compound	symmetry	case	experiment	method	volume [Å³ per atom]
CdZn3S2Te2	Cmm2	+1% uniaxial strain along [001]	-	DFT (r2SCAN)	25.3
orthorhombic tridymite (silicon(IV) oxide)	#20	+2.4% uniaxial strain along [100]	unstrained SiO2 (C2221): volume = 15.08 Å³/atom (diffraction)	non-SCC DFTB (tight binding)	14.4
ZnBeSeTe	#156	+1.5% biaxial strain in the (0001) plane	-	DFT (PBE)	23.7
ScAuTe2	#160	-	-	PET-OMat-S (machine-learned potential)	34.1
AlGa2N3	#156	-2.4% uniaxial strain along [11-20]	-	PET-MAD-S 1.6+D3(BJ) (machine-learned potential)	10.8
cubic potassium chlorostannate	#225	+2% uniaxial strain along [111]	unstrained K2SnCl6 (Fm-3m): volume = 27.45 Å³/atom (diffraction)	DFT (r2SCAN)	28.1
Al3NiPt	#156	at 12 GPa	-	CHGNet 0.3.0 (machine-learned potential)	14.0
Ga5AlN6	Cm	-	-	GFN1-xTB (tight binding)	12.8
silicon diphosphate	#176	-	SiP2O7 (P21/c): volume = 11.01 Å³/atom (diffraction)	DFT (PBEsol)	11.7
CsSb2Se4	#2	+1% biaxial strain in the (001) plane	-	MACE-MPA-0+D3(BJ) (machine-learned potential)	30.9
AgRbO	#129	-	AgRbO (I-4m2): volume = 24.55 Å³/atom (diffraction)	revPBE+D3(BJ)	25.9
Ag2CuSn	P3m1	at 5 GPa	-	DFT (r2SCAN)	17.2